Calculations on Ga$_2$InTe$_3$ (space group C2/m) with HSE06 yield a calculated E$_g$^dir of 1.63 eV and a calculated band gap including spin-orbit coupling of 1.55 eV.
With HSE06, we obtain for TiGeTe$_6$ (space group C2/m) a calculated E$_g$^dir of 0.76 eV and a calculated band gap including spin-orbit coupling of 0.48 eV.
With HSE06, we obtain for TaLi$_7$O$_6$ (space group R3) a calculated E$_g$^dir of 6.35 eV and a calculated band gap including spin-orbit coupling of 6.08 eV.
Calculations on sodium bromite (space group P2$_1$/c) with HSE06 yield a calculated E$_g$^dir of 3.68 eV and a calculated band gap including spin-orbit coupling of 3.67 eV.
Calculations on InAsSe (space group Pnma) with HSE06 yield a calculated E$_g$^dir of 1.34 eV and a calculated band gap including spin-orbit coupling of 1.32 eV.
Calculations on GaZnAgSe$_3$ (space group Cm) with HSE06 yield a calculated E$_g$^dir of 1.14 eV and a calculated band gap including spin-orbit coupling of 1.09 eV.
Calculations on DyCrO4 (space group I41/amd) with HSE06 (remark: 4f levels left out) yield a calculated E$_g$^dir of 2.34 eV.
With HSE06, we obtain for CdPb$_2$O$_2$Cl$_2$ (space group C2/m) a calculated E$_g$^dir of 3.50 eV.
With HSE06, we obtain for InAsO$_3$ (space group R3m) a calculated E$_g$^dir of 5.14 eV.
With HSE06, we obtain for In$_{24}$MnSi$_{11}$S$_{36}$ (space group P1) a calculated E$_g$^dir of 1.33 eV.
Calculations on Cu2ZnSnTe3Se (space group Cm) with HSE06 yield a calculated E$_g$^dir of 0.50 eV and a calculated band gap including spin-orbit coupling of 0.23 eV.
With HSE06, we obtain for Na$_4$Ge$_2$Se$_5$ (space group P$\bar{1}$) a calculated E$_g$^dir of 2.82 eV and a calculated band gap including spin-orbit coupling of 2.68 eV.
With HSE06, we obtain for InSe$_3$ (space group P1) a calculated E$_g$^dir of 1.54 eV.
With HSE06+D3, we obtain for Ga$_2$MgTe$_4$ (space group P$\bar{3}$m1) a calculated E$_g$^dir of 0.80 eV, a calculated band gap including spin-orbit coupling of 0.51 eV, a density of 5.49 g/cm³ and an E$_{compound}$ − E$_{competing}$ phases of 22 meV atom⁻¹.
Calculations on lanthanum yttrium sulfide (space group P2$_1$/m) with HSE06 yield a calculated E$_g$^dir of 1.54 eV. In experiments on LaYS3 (P21/m), the band gap is 2.0 eV (at an unstated temperature).
Calculations on MoScO$_4$ (space group P$\bar{1}$) with PBE0 yield a calculated E$_g$^dir of 2.77 eV and a density of 4.98 g/cm³.
With HSE06, we obtain for BaBi2O6 (space group P-31m) a calculated E$_g$^dir of 2.99 eV, a density of 6.94 g/cm³ and an E$_{compound}$ − E$_{competing}$ phases of -11 meV atom⁻¹. When BaBi2O6 (P-31m) is measured, the band gap is 2.6 eV (powder, 295 K, diffuse reflectance).
With r2SCAN+U, we obtain for ScWO4 (space group P2/c) a calculated E$_g$^dir of 1.62 eV.
Calculations on SnICl (space group Pnma) with HSE06 yield a calculated E$_g$^dir of 3.15 eV and a calculated band gap including spin-orbit coupling of 2.97 eV.
Calculations on SbTe2 (space group C2/m) with HSE06 yield a calculated E$_g$^dir of 0.46 eV and a calculated band gap including spin-orbit coupling of 0.38 eV.
Calculations on tetragonal barium dioxide with HSE06 yield a calculated E$_g$^dir of 3.82 eV and a calculated band gap including spin-orbit coupling of 3.81 eV.
With HSE06, we obtain for BiDyTe$_3$ (space group R3m) (remark: 4f levels left out) a calculated E$_g$^dir of 1.43 eV.
Calculations on CaTi2O5 (space group Pmmn) with HSE06 yield a calculated E$_g$^dir of 4.91 eV, a density of 3.44 g/cm³ and an E$_{compound}$ − E$_{competing}$ phases of 11 meV atom⁻¹.
With HSE06, we obtain for Ta$_6$Ca$_4$O$_{19}$ (space group I23) a calculated E$_g$^dir of 4.33 eV and a calculated band gap including spin-orbit coupling of 4.34 eV.
With HSE06, we obtain for In$_4$HgP$_4$S (space group R3m) a calculated E$_g$^dir of 1.12 eV and a calculated band gap including spin-orbit coupling of 1.08 eV.
Calculations on La$_3$BO$_3$N$_2$ (space group Pnma) with HSE06 yield a calculated E$_g$^dir of 2.15 eV.
Calculations on SnGe2O6 (space group C2/c) with HSE06 yield a calculated E$_g$^dir of 4.36 eV, a calculated band gap including spin-orbit coupling of 4.30 eV, a density of 4.95 g/cm³ and an E$_{compound}$ − E$_{competing}$ phases of 48 meV atom⁻¹.
Calculations on TiSnO4 (space group P-421m) with HSE06 yield a calculated E$_g$^dir of 3.53 eV, a calculated band gap including spin-orbit coupling of 3.53 eV, a density of 5.72 g/cm³ and an E$_{compound}$ − E$_{competing}$ phases of 52 meV atom⁻¹.
Calculations on AlRbSiO$_4$ (space group Pnma) (treated as non-magnetic) with r²SCAN yield a calculated E$_g$^dir of 4.96 eV.
Calculations on AlSrSiN$_3$ (space group Cc) with HSE06 yield a calculated E$_g$^dir of 4.73 eV.
With r2SCAN+U, we obtain for manganese(II) antimonate (space group P321) a calculated E$_g$^dir of 1.07 eV. When MnSb2O6 (P321) is measured, the band gap is 1.78 eV (nanostructure, photoacoustic spectroscopy).
With HSE06, we obtain for BaMgO2 (space group P3121) a calculated E$_g$^dir of 4.88 eV, a calculated band gap including spin-orbit coupling of 4.75 eV, a density of 4.76 g/cm³ and an E$_{compound}$ − E$_{competing}$ phases of 43 meV atom⁻¹.